Calculated properties

compound, symmetry, case, functional, remark, result, observed
Re-Ir compound Re3Ir, "Pm-3m, cubic", -, SevenNet-0 (machine-learned potential), -, G_VRH 42.12 GPa; VRH Young's modulus 121.6 GPa; second-order elastic constant C11 421.4 GPa; second-order elastic constant C12 332.5 GPa; second-order elastic constant C44 40.61 GPa; Poisson's ratio (Hill) 0.444, -
HfTi4C5, R-3m, -, PET-OMat-S (machine-learned potential), -, G_VRH 161.6 GPa; VRH Young's modulus 396.1 GPa; second-order elastic constant C11 454.6 GPa; second-order elastic constant C12 135.9 GPa; second-order elastic constant C13 135.9 GPa; second-order elastic constant C33 440.4 GPa, -
Mo-Co compound MoCo5, "Cmmm, orthorhombic", -, SevenNet-0 (machine-learned potential), -, G_VRH 64.31 GPa; VRH Young's modulus 176.7 GPa; Poisson's ratio (Hill) 0.374; longitudinal sound velocity vl (polycrystalline) 5.806 km/s; transverse wave speed cT in a polycrystalline solid 2.608 km/s; Debye temperature (elastic) 388.8 K, -
Lu-Mg-Sn compound LuMgSn2, "P4/nmm, tetragonal", -, PET-OMAD-S (machine-learned potential), -, G_VRH 26.87 GPa; VRH Young's modulus 69.63 GPa; second-order elastic constant C11 85.44 GPa; second-order elastic constant C12 58.52 GPa; second-order elastic constant C13 39.96 GPa; second-order elastic constant C33 71.67 GPa, -
Pb2NbN3 (lead niobium nitride), "C2/c, monoclinic", -, PET-MAD-S 1.6 (machine-learned potential), -, G_VRH 26.19 GPa; VRH Young's modulus 66.98 GPa; Poisson's ratio (Hill) 0.279; longitudinal sound velocity vl (polycrystalline) 3.210 km/s; transverse wave speed cT in a polycrystalline solid 1.778 km/s; Debye temperature (elastic) 223.6 K, -
Ta3TiW2C3 (tantalum titanium tungsten carbide), "P3m1, trigonal", -, MACE-MPA-0 (machine-learned potential), doubtful: the cell is unstable against strain in DFT, G_VRH 96.36 GPa; VRH Young's modulus 256.7 GPa; second-order elastic constant C11 449.8 GPa; second-order elastic constant C12 161.9 GPa; second-order elastic constant C13 155.8 GPa; second-order elastic constant C33 444.8 GPa, -
MgScAlHfO6, "R3, rhombohedral", on the lattice of MgAlGaHfO6, GGA-PBEsol, -, G_VRH 98.75 GPa; VRH Young's modulus 259.1 GPa; second-order elastic constant C11 399.5 GPa; second-order elastic constant C12 194.7 GPa; second-order elastic constant C13 154.7 GPa, -
TaNi3AlGa, Pmma, -, MACE-MPA-0 (machine-learned potential), -, G_VRH 66.92 GPa; VRH Young's modulus 178.3 GPa; maximum zone-centre vibrational frequency of the computational cell 309.0 1/cm; energy difference ΔE with respect to the Pmmm ordered configuration 2.972 meV per atom; Poisson's ratio (Hill) 0.332; longitudinal sound velocity vl (polycrystalline) 5.223 km/s, -
Al5GaNP3As2, "Pm, monoclinic", -, GFN1-xTB (tight binding), -, G_VRH 33.12 GPa; VRH Young's modulus 85.69 GPa; Poisson's ratio (Hill) 0.294; HV (empirical estimate) 5.000 GPa; longitudinal sound velocity vl (polycrystalline) 5.962 km/s; transverse wave speed cT in a polycrystalline solid 3.222 km/s, -
ordered Sn0.125Si0.875, "P-4m2, tetragonal", on the lattice of GeSi7, GFN1-xTB (tight binding), -, G_VRH 36.04 GPa; VRH Young's modulus 96.53 GPa; second-order elastic constant C11 156.8 GPa; second-order elastic constant C12 59.40 GPa; second-order elastic constant C13 82.54 GPa; second-order elastic constant C33 137.4 GPa, -
CO2, P42/mnm, -, PBEsol+D3, -, G_VRH 6.55 GPa; VRH Young's modulus 16.72 GPa; Poisson's ratio (Hill) 0.277, "CO2 (Pa-3): Poisson's ratio = 0.26 (80 K); CO2 (solid, Pa-3): Young's modulus = 13.12 GPa (80 K)"
FeNi2Pd2Cu3, P4mm, -, PET-OMat-S (machine-learned potential), -, G_VRH 53.66 GPa; VRH Young's modulus 144.7 GPa; second-order elastic constant C11 226.6 GPa; second-order elastic constant C12 98.68 GPa; second-order elastic constant C13 150.6 GPa; second-order elastic constant C33 176.0 GPa, -
Zn2Cd2S3Se, "P4/mmm, tetragonal", -, MACE-MPA-0 (machine-learned potential), -, G_VRH 33.28 GPa; VRH Young's modulus 87.04 GPa; second-order elastic constant C11 118.5 GPa; second-order elastic constant C12 58.21 GPa; second-order elastic constant C13 53.21 GPa; second-order elastic constant C33 112.9 GPa, -
Mg2Cd2ZnSe5, Imm2, -, GGA-PBEsol, -, G_VRH 16.85 GPa; VRH Young's modulus 45.67 GPa; Poisson's ratio (Hill) 0.355; longitudinal sound velocity vl (polycrystalline) 4.014 km/s; transverse wave speed cT in a polycrystalline solid 1.902 km/s, -
ZnAgSb (zinc silver antimonide), "P63mc, hexagonal", -, SevenNet-0 (machine-learned potential), doubtful: it relaxed to a cell whose proportions differ from the given one's by over 8%, G_VRH 8.85 GPa; VRH Young's modulus 25.17 GPa; second-order elastic constant C11 62.65 GPa; second-order elastic constant C12 50.16 GPa; second-order elastic constant C13 47.03 GPa; second-order elastic constant C33 75.79 GPa, -
BaCuNiF6 (barium copper nickel fluoride), "C2, monoclinic", -, MACE-MPA-0 (machine-learned potential), -, G_VRH 20.41 GPa; VRH Young's modulus 53.76 GPa; Poisson's ratio (Hill) 0.317; longitudinal sound velocity vl (polycrystalline) 4.232 km/s; transverse wave speed cT in a polycrystalline solid 2.192 km/s; Debye temperature (elastic) 288.5 K, -
Rh6Pt, C2/m, -, MACE-MPA-0 (machine-learned potential), -, G_VRH 137.3 GPa; VRH Young's modulus 354.7 GPa; Poisson's ratio (Hill) 0.292; longitudinal sound velocity vl (polycrystalline) 5.892 km/s; transverse wave speed cT in a polycrystalline solid 3.193 km/s; Debye temperature (elastic) 436.9 K, -
Ru-Pt-Ni-Al compound Ru2PtNiAl4, "P4mm, tetragonal", -, MACE-MPA-0 (machine-learned potential), -, G_VRH 89.52 GPa; VRH Young's modulus 232.0 GPa; second-order elastic constant C11 283.7 GPa; second-order elastic constant C12 139.4 GPa; second-order elastic constant C13 140.1 GPa; second-order elastic constant C33 300.7 GPa, -
HfMnCoPt, Pmmm, -, PET-OMat-S (machine-learned potential), -, G_VRH 67.23 GPa; VRH Young's modulus 176.6 GPa; Poisson's ratio (Hill) 0.313; longitudinal sound velocity vl (polycrystalline) 4.269 km/s; transverse wave speed cT in a polycrystalline solid 2.227 km/s; Debye temperature (elastic) 301.3 K, -
Li-Pd-Ga-Sn compound Li3PdGa3Sn2, "P-62m, hexagonal", -, PET-MAD-S 1.6 (machine-learned potential), -, G_VRH 26.75 GPa; VRH Young's modulus 68.26 GPa; second-order elastic constant C11 86.46 GPa; second-order elastic constant C12 44.81 GPa; second-order elastic constant C13 34.87 GPa; second-order elastic constant C33 63.55 GPa, -
HfInTe2 (hafnium indium telluride), "R-3m, rhombohedral", -, PET-OMat-S (machine-learned potential), -, G_VRH 9.29 GPa; VRH Young's modulus 24.73 GPa; second-order elastic constant C11 48.04 GPa; second-order elastic constant C12 9.02 GPa; second-order elastic constant C13 12.84 GPa; second-order elastic constant C33 56.07 GPa, -
Pt2NiGe3 (platinum nickel germanide), "R3m, rhombohedral", -, PET-OMat-S (machine-learned potential), -, G_VRH 7.59 GPa; VRH Young's modulus 22.30 GPa; second-order elastic constant C11 135.0 GPa; second-order elastic constant C12 112.5 GPa; second-order elastic constant C13 115.2 GPa; second-order elastic constant C33 137.2 GPa, -
Sn-Pd-Cu compound SnPd2Cu, "P4/mmm, tetragonal", -, PET-MAD-S 1.6 (machine-learned potential), -, G_VRH 43.48 GPa; VRH Young's modulus 116.7 GPa; second-order elastic constant C11 169.3 GPa; second-order elastic constant C12 98.51 GPa; second-order elastic constant C13 105.0 GPa; second-order elastic constant C33 154.7 GPa, -
Mg2Sn2P3As, "C2, monoclinic", -, PET-MAD-S 1.6 (machine-learned potential), -, G_VRH 24.63 GPa; VRH Young's modulus 64.53 GPa; Poisson's ratio (Hill) 0.310; longitudinal sound velocity vl (polycrystalline) 4.951 km/s; transverse wave speed cT in a polycrystalline solid 2.598 km/s; Debye temperature (elastic) 292.7 K, -
Ba-In compound BaIn2, "Imma, orthorhombic", -, MACE-MPA-0 (machine-learned potential), -, G_VRH 17.90 GPa; VRH Young's modulus 44.57 GPa; Poisson's ratio (Hill) 0.245; longitudinal sound velocity vl (polycrystalline) 2.935 km/s; transverse wave speed cT in a polycrystalline solid 1.706 km/s; Debye temperature (elastic) 175.7 K, -
Rh3MnAs4 (rhodium manganese arsenide), "Pm, monoclinic", -, MACE-MPA-0 (machine-learned potential), -, G_VRH 62.35 GPa; VRH Young's modulus 159.1 GPa; Poisson's ratio (Hill) 0.276; longitudinal sound velocity vl (polycrystalline) 4.812 km/s; transverse wave speed cT in a polycrystalline solid 2.676 km/s; Debye temperature (elastic) 353.5 K, -
KHg2F5 (potassium mercury fluoride), "Immm, orthorhombic", -, r²SCAN, -, G_VRH 18.24 GPa; VRH Young's modulus 49.35 GPa; Poisson's ratio (Hill) 0.353; longitudinal sound velocity vl (polycrystalline) 3.341 km/s; transverse wave speed cT in a polycrystalline solid 1.593 km/s, -
Mg-Pd-Al compound Mg2PdAl, "P63/mmc, hexagonal", -, EAM (force field), -, G_VRH 17.94 GPa; VRH Young's modulus 49.05 GPa; second-order elastic constant C11 100.9 GPa; second-order elastic constant C12 72.61 GPa; second-order elastic constant C13 39.42 GPa; second-order elastic constant C33 71.98 GPa, -
CsCuC2 (cesium copper carbide), "P42/mmc, tetragonal", -, r²SCAN, -, G_VRH 11.78 GPa; VRH Young's modulus 31.19 GPa; second-order elastic constant C11 148.5 GPa; second-order elastic constant C12 4.38 GPa; second-order elastic constant C13 8.87 GPa, -
LuAgSe2, P-421m, -, PET-OMat-S+D3(BJ) (machine-learned potential), -, G_VRH 31.24 GPa; VRH Young's modulus 79.93 GPa; second-order elastic constant C11 96.92 GPa; second-order elastic constant C12 44.53 GPa; second-order elastic constant C13 45.68 GPa; second-order elastic constant C33 79.29 GPa, -
Ta-Cr-Al compound TaCrAl6, "P4/mmm, tetragonal", -, r²SCAN, doubtful, G_VRH 104.7 GPa; VRH Young's modulus 244.1 GPa; second-order elastic constant C11 233.3 GPa; second-order elastic constant C12 84.65 GPa; second-order elastic constant C13 50.31 GPa; second-order elastic constant C33 259.8 GPa, -
Y3InN (yttrium indium nitride), "Pm-3m, cubic", on the lattice of Y3TiN, GGA-PBEsol, -, G_VRH 70.64 GPa; VRH Young's modulus 170.0 GPa; second-order elastic constant C11 195.9 GPa; second-order elastic constant C12 45.17 GPa; second-order elastic constant C44 67.66 GPa; Poisson's ratio (Hill) 0.203, -